{"formula": "L10 PtCo", "sg": "P4/mmm", "xc": "GGA-PBE", "remark": "doubtful: it includes the strain energy of another functional's geometry", "formation energy [eV per atom]": -0.07}
{"formula": "Ge3Si3N8", "sg": "P-6", "case": "neutral Ge vacancy, 42-atom cell", "xc": "GGA-PBEsol", "net spin moment of the cell [μB]": 4, "largest spin moment on one atom [μB]": 0.668}
{"formula": "(11-20)-oriented AlScO3 surface", "sg": "R3c", "case": "7.6-Å-thick slab", "xc": "GGA-PBE", "ionization potential [eV]": 6.53}
{"formula": "Ga2PAs", "sg": "Cm", "case": "neutral vacant As site (site 2 of 2), 32-site supercell", "xc": "GGA-PBE", "computed widest gap near the Fermi level [eV]": 0.720, "computed gap between filled and empty levels [eV]": 0.000, "measured": "undoped Ga2PAs (alloy, F-43m): band gap 2.0 eV (300 K)"}
{"formula": "InNb4C3", "sg": "P6_3/mmc", "xc": "GGA-PBEsol", "formation energy [eV per atom]": -0.64}
{"formula": "In5AlN2Sb4", "sg": "Pm", "xc": "r²SCAN", "mean distance from N to its 4 nearest neighbours [Å]": 2.267}
{"formula": "(11-20)-oriented Pb5S3Se2 surface", "sg": "R-3m", "case": "8.5-Å-thick slab", "xc": "GGA-PBEsol", "mean distance to the nearest neighbour [Å]": 2.765, "distance between the film's outermost nuclei [Å]": 6.373, "shortest distance between two atoms [Å]": 2.722}
{"formula": "(110)-oriented TiHfN2 surface", "sg": "P4/mmm", "case": "4.4-Å-thick slab", "xc": "LDA", "computed band gap [eV]": 0.00}